r2SCAN+rVV10//rev-vdW-DF2 gives the reaction Ni(dmap)2(g) + 2 SiH3Cl(g) → NiSi2(s) + CH3N(CH3)CH2C(CH3)O(g) + CH3CHCH2(g) + CH3NCH2(g) + 2 H2(g) + 2 HCl(g) + H2O(g) (dmap: 1-dimethylamino-2-propoxide) (remark: this method missed its lab check, putting depositions too far uphill) an electronic energy change of the reaction, ΔE of 2.09 eV, a ΔG_rxn (200 °C, each gas at 1 bar) of -2.13 eV, a ΔG_rxn (300 °C, each gas at 1 bar) of -2.92 eV and a ΔG_rxn (400 °C, each gas at 1 bar) of -3.72 eV.
DFT-HSE06 gives phosphorus on the silicon site next to a silicon monovacancy in alpha-quartz SiO2 (charge 0, spin 1/2, about C1 symmetry, nucleus: O with 2 Si at 1.67 Å, part of the defect, 2.86 Å from the atom with the most spin) a smallest-magnitude principal value of the ¹⁷O hyperfine tensor of -0.03 MHz, a principal component of A(¹⁷O) with the second-largest magnitude of 0.94 MHz, a ¹⁷O A-tensor eigenvalue of largest magnitude of 1.00 MHz and a core-polarisation term of the isotropic ¹⁷O HFCC of -0.03 MHz.
optB88-vdW//rev-vdW-DF2 predicts that MoI adsorbed on the Si-terminated (10-11) surface of hexagonal MoSi2 (remark: the same calculation in rev-vdW-DF2 missed its lab check) has a formation energy w.r.t. Mo(s) + HI(g) + H2(g) of -1.23 eV.
DFT-PBEsol predicts that the band of the wag of NH2 bonded to Hf and Si (mixed with the twist of NH2 bonded to Hf and Si; the higher in wavenumber of 2 such; one mode per cell) at the reacting site after the step N-HfCl3* + NH3 → N-HfCl2(NH2)* + HCl (earlier: HfCl4 binds at N-H and loses Cl as HCl) on β-Si3N4(0001) surface terminated with 6.0 NH2 and 6.0 NH per nm² (computational cell 1.5 nm² in area) (remark: such values missed their lab check in r2SCAN+rVV10; the product may have lower forms) has a ν̃_harm of 979 cm^-1.
transition-state theory on HSE06-D3(BJ)//r2SCAN+rVV10 gives MoCl5 adsorbed on a full inhibitor layer of acetic acid (bound by AcOH + OH* → C2H3O2* + H2O; 5.6 per nm²) on Cu2O(100) with 5.6 bridging OH/nm² (model of native copper oxide) (10 Pa gas pressure, 1.43 nm² cell) (remark: not checked against measurements; its electronic state is in doubt; with estimated vibrations) a lg θ_eq for molecular adsorption at 400 °C, with no reactions considered of -7.0.
DFT-r2SCAN gives a Ga atom (bonded to 4 O; 3.64 Å from the defect) at an O vacancy (charge +2; the missing O was bonded to 2 In and 1 Ga; nearest metals In at 2.2 Å, Ga at 2.3 Å, In at 2.4 Å, In at 3.3 Å and Ga at 3.6 Å) in InGaZnO4 in a low-density amorphous state at 5.53 g/cm³ (remark: not checked against measurements; a learned potential made the glass; without the cell's charged background, about 0.2 eV higher per unit of positive charge; with the core hole its sign may differ) an initial-state Ga 1s binding energy relative to the average for gallium in the defect-free film of 0.20 eV and a ΔE_B(Ga 1s, initial state) with respect to the same site in the defect-free cell of 0.02 eV.
DFT-HSE06 predicts that Mg on W's site in 2H-WSe2 (P63/mmc) has a r_min(Mg–Se), charge state q = 0 of 2.59 Å, a displacement of Mg from the lattice site in charge state 0 of 0.06 Å, a r_min(Mg–Se), charge state q = -1 of 2.60 Å and a displacement of Mg from the lattice site in charge state -1 of 0.04 Å.
r2SCAN+rVV10 predicts that a shorted capacitor of wurtzite AlN (0001) between Mo(110) electrodes (8 cation planes thick, bcc Mo strained to fit the film, abrupt single-domain model, polarized from bottom to top, with one N moved from the film's outermost layer into the electrode at the bottom interface, one per 42 Å², neutral cell) (remark: not checked against measurements) has a defect-induced change in total Bader electron population of the bottom electrode's host atoms of -0.56, a number of electrons donated by the defect to the top electrode's own atoms (Bader analysis) of -0.12, a Bader charge of the moved N of -1.35 e and a depth of the moved N past the electrode's first metal plane of 1.06 Å.
In the lab, CuF2 (P21/c) shows a volume of 11.57 Å³/atom (diffraction). rev-vdW-DF2 gives monoclinic CuF2 (remark: open d shells are described poorly without a U) a V/N of 11.9 Å³ per atom.
LAK ΔSCF on r2SCAN geometries predicts that an O atom (neighbours In at 2.12 Å (which has 5 O), In at 2.15 Å (6 O), In at 2.19 Å (5 O), In at 2.20 Å (5 O)) in amorphous In2O3 (defect-free, quenched sample 4) (remark: not checked against measurements; a learned potential made the glass) has an O 1s core-level shift (CLS) from the mean O binding energy in the pristine film of 0.51 eV.
PBE0-D3(BJ) gives the gas-phase reaction SiH3(NiPr2) → SiH4 + iPrN=CMe2 (remark: not checked against measurements) a reaction enthalpy ΔH_r at T = 298 K of 111.0 kJ mol⁻¹ and an entropy of reaction, ΔS_rxn (T = 298 K, P = 1 bar) of 157 J/(mol K).
scalar-relativistic PBE0 predicts that the Ne + Al system (two neutral atoms in free space) (lowest electronic state found, head-on collision, vs. center-of-mass energy) (remark: not checked against measurements) has a minimum interatomic separation R_min in a collision at 1000 eV of 0.3342 Å and a minimum interatomic separation R_min in a collision at 3000 eV of 0.2021 Å.
rev-vdW-DF2 gives As substituting for one Ti atom at a depth of 1.8 Å in Si-terminated C54 TiSi2(111) (lattice constants ordered a < b < c, arsenic displaced from the site upon relaxation) (remark: this method missed its lab check on pure metals; the clean surface is partly reconstructed; metastable, as the impurity lies lower away from the site) a substitutional incorporation energy (As source: gaseous AsH3 minus 3/2 H2, Ti sink: crystalline Ti) of 2.18 eV and a segregation energy ΔE_seg referenced to a like site 4.7 Å beneath the surface (negative values favour this site) of -1.23 eV.
DFT-HSE06 predicts that an interstitial molybdenum atom in monoclinic HfO2 (P2_1/c, monoclinic) (net spin moment: 0 μB for charge +6, 1 μB for charge +5) (remark: an unsure charge correction; such values missed their lab check) has an emission linewidth at 0 K for electron capture by the +6 charge state of 0.51 eV.
DFT-r2SCAN predicts that wurtzite-structure AlN containing 12.5 at.% magnesium and 12.5 at.% tin relative to total cations (fully relaxed, single Al36Mg6Sn6N48 SQS, single domain) (remark: not checked against measurements) has a piezoelectric stress coefficient e33 of 1.57 C m⁻², a piezoelectric stress coefficient e31 of -0.62 C m⁻², a piezoelectric stress coefficient e15 of -0.34 C m⁻² and an e31,f of -1.12 C m⁻².
ωB97M(2)//PBE0-D3(BJ) predicts that the gas-phase reaction CuCp + H2O → Cu(OH) + CpH (remark: not checked against measurements) has a reaction enthalpy ΔH_r at T = 298 K of 81.0 kJ mol⁻¹.
r2SCAN+rVV10 gives a free-standing (111) film of 5 cation layers cut from monoclinic (P21/c) ZrO2 (with 3 H2O taken up on each face per 49 Å² cell) (remark: the same calculation in HSE06 missed its lab check; sensitive to the arrangement of H; the k-mesh can miss a band edge) an average bulk-referenced IP of the two surfaces of 6.74 eV.
optB88-vdW//rev-vdW-DF2 gives (CH3)3CNH2/Mo3Si(110) (Si-terminated) (remark: the same calculation in rev-vdW-DF2 missed its lab check) an E_ads (negative if bound) of -1.32 eV and an energy of formation from CH4(g), NH3(g) and H2(g) of 1.28 eV.
HSE06 + Boltzmann transport with a constant relaxation time predicts that half-Heusler MgNiSb (cell and coordinates from the r²SCAN meta-GGA) (remark: the same calculation in r2SCAN missed its lab check on Hall coefficients for a constant mean free path) has an ordinary R_H (295 K, B → 0) of 1.65 ×10⁻¹⁰ m³/C.
r2SCAN+rVV10 predicts that Sr-substituted polar orthorhombic HfO2 with Sr on 3.12% of cation sites and 1.56% of the O sites vacant to compensate it ((001) layer strained biaxially by -1%, random alloy modelled by a single Hf31SrO63 SQS, no domain walls, long axis as 1 and polarization direction as 3, fluorite taken as the nonpolar reference) has a piezoelectric tensor component e33 at fixed internal coordinates of 0.60 C m⁻², a piezoelectric tensor component e33, internal-displacement contribution of -1.73 C m⁻² and a clamped-ion elastic modulus C33 of 450 GPa.
r2SCAN + T-matrix and Boltzmann transport predicts that germanium on the arsenic site in zinc-blende GaAs (q = -1, n_def = 1 × 10²⁰ cm⁻³, no scattering by free carriers) (remark: this method missed its lab check on dopants that give free carriers; the defect's scattering is probably a little low; the change in the bonds probably reaches beyond the atoms calculated) has a lattice thermal conductivity at 300 K with a boundary scattering length of 20 nm of 6.85 W/m-K, a lattice thermal conductivity at 300 K with a boundary scattering length of 100 nm of 15.4 W/m-K and a lattice thermal conductivity at 300 K with a boundary scattering length of 1000 nm of 29.0 W/m-K.
CCSD(T)//ωB97X-D3(BJ) predicts that the gas-phase dissociative ionization e⁻ + CrO2HEt → Cr(O)HEt⁺ (rearranged) + O + 2 e⁻ (remark: not checked against measurements; a large triples correction) has a thermochemical threshold E_th(0 K) of 12.52 eV.
ωB97X-D3(BJ) predicts that gaseous SbH2(NHMe) (name: dihydrido(methylamido)antimony) has a charge on the Sb atom from Hirshfeld population analysis (HPA) of 0.28 e, a lowest Hirshfeld charge q(H) of any H atom bonded only to the central Sb of -0.07 e, a max. Hirshfeld charge per terminal H on central Sb of -0.06 e and a Hirshfeld charge on the methylamido ligand of -0.15 e.
B3LYP-D4/C-PCM gives the second transition state in the aqueous cleavage of the Si-O bond of Si(OH)2-O in the ring Si(OH)2O(SiH2O)3 (a cluster model of SiO2) by HF with H3O⁺ (3 further explicit waters, etchant at 1 mol/L, its parts already together, associative path; at this point: Si-O breaks and 2 H transfers) an internuclear distance of the scissile Si–O bond to the leaving group of 1.881 Å and an absolute value of the imaginary frequency of 380 cm^-1.
a mean-field microkinetic model on optB88-vdW//rev-vdW-DF2 (worse than guessing on published processes) predicts that Ru deposition on an Ru(10-15) substrate by thermal ALD with sequential exposures to Ru(C(CH2)3)(CO)3 and HCOOH (doses: 10 Pa for 2 s then 100 Pa for 10 s, with 5 s purges, tmm: trimethylenemethane) (remark: this model missed its lab check; every site acts as a step edge in the model; the precursor already loosens a ligand as it lands; the model has no sink for the precursor's carbon, so any that stays limits growth; no sign that the precursor is stable; near this end, the cycles swing, perhaps falsely, and their mean is taken) has an upper edge of the ALD window within the scanned range of 50 to 400 °C of 400 °C.
r2SCAN+rVV10 predicts that the reaction Ru(C6H6)(chd) → Ru(chd)* + C6H6* (Ru(C6H6)(chd) = (benzene)(1,3-cyclohexadiene)ruthenium) at a full inhibitor layer of butanethiol (bound by BuSH → C4H9S* + ½ H2; 5.6 per nm²) on clean TiN(100) surface (1.78 nm² of surface per supercell) (remark: not checked against measurements; from a constrained structure, not a true saddle; its electronic state is in doubt; the inhibitors move aside, over an unknown barrier; the reference layer relaxed to a lower form) has an activation barrier from the adsorbed state of 6.48 eV.
PBE0-D3(BJ)//ωB97X-D3(BJ) predicts that the gas-phase dissociation GeCl(NH2) → Ge(NH2) + Cl (remark: not checked against measurements) has a bond strength (BDE, 0 K) of 4.17 eV.
DFT-PBEsol predicts that Ca-substituted polar orthorhombic Hf0.5Zr0.5O2 with Ca on 6.25% of cation sites and 3.12% of the O sites vacant to compensate it ((001) layer strained biaxially by +2%, random alloy modelled by a single Hf15Zr15Ca2O62 SQS, no domain walls, long axis as 1 and polarization direction as 3, fluorite taken as the nonpolar reference) (remark: not checked against measurements) has a C11 of 250 GPa, a C22 of 331 GPa, a C33 of 328 GPa, a C23 of 105 GPa, a C13 of 81 GPa and a C12 of 80 GPa.
HSE06 on r2SCAN geometries gives brittle cleavage parallel to the (210) crystallographic plane of NaCl (Fm-3m, cubic) (both surfaces Na–Cl terminated, initial interplanar distance 1.25 Å at the cleavage plane) (remark: not checked against measurements) a relaxed cleavage energy (sum over both faces, 1×1 cell) of 0.517 J/m2.
DFT-HSE06 gives an O vacancy in a stack of amorphous HfO2 and amorphous SiO2 between TiN(001) electrodes with 1.7 more O per nm² (11.4 Å from the electrode's outer plane at interface 1 (with the amorphous HfO2) and 0.8 Å from the boundary between the oxides, in the amorphous HfO2, at a site bonded to 2 Hf + 1 Si, 8.6×10¹³ per cm²) (remark: one site in one model; not checked against measurements) an E_f(E_F,electrode) relative to molecular O2 of 5.93 eV, an oxygen scavenging energy of this site, with the O ending as an interstitial in the electrode interior (negative = favorable) of 7.56 eV, an energy change on transferring O from this site to a pre-existing N vacancy in the gate metal (negative if favorable) of 1.95 eV and a ΔE(O: this site → nearer interface), negative if favorable of 1.42 eV.
DFT-HSE06 predicts that interstitial C in zinc-blende SiGe (F-43m) (an ordered alloy, in its lowest form at each charge) (remark: not checked against measurements) has a minimum eigenvalue of the elastic dipole tensor P(q = -1), electron chemical potential at the VBM (positive for a defect that expands the host) of -5.9 eV, a P_2 (principal elastic dipole components ordered P_1 ≤ P_2 ≤ P_3, positive = expansive), q = -1, E_F = E_VBM of 3.9 eV and a P_1 in the -1 charge state for E_F = E_v (elastic dipole principal values ordered P_1 ≥ P_2 ≥ P_3, positive for dilatation of the crystal) of 15.4 eV.
DLPNO-CCSD(T)/CBS//B3LYP-D4 plus ωB97M-V/SMD solvation predicts that aqueous silicon–hydrogen bond oxidation in the SiH(SiH3)2–H cluster model of Si with HOCl as the oxidizer (oxidation in a single elementary step, 1 molar etchant, 3 more waters included explicitly) (remark: this method missed its lab check; B3LYP-D4 and ωB97M-V disagree, so the saddle may be misplaced) has a Gibbs free energy barrier at 25 °C (largest rise from the reactants or any preceding minimum) of 132.4 kJ mol⁻¹ and a log10(k_Eyring/s⁻¹) per bond at 25 °C with 1 mol/L etchant of -10.4.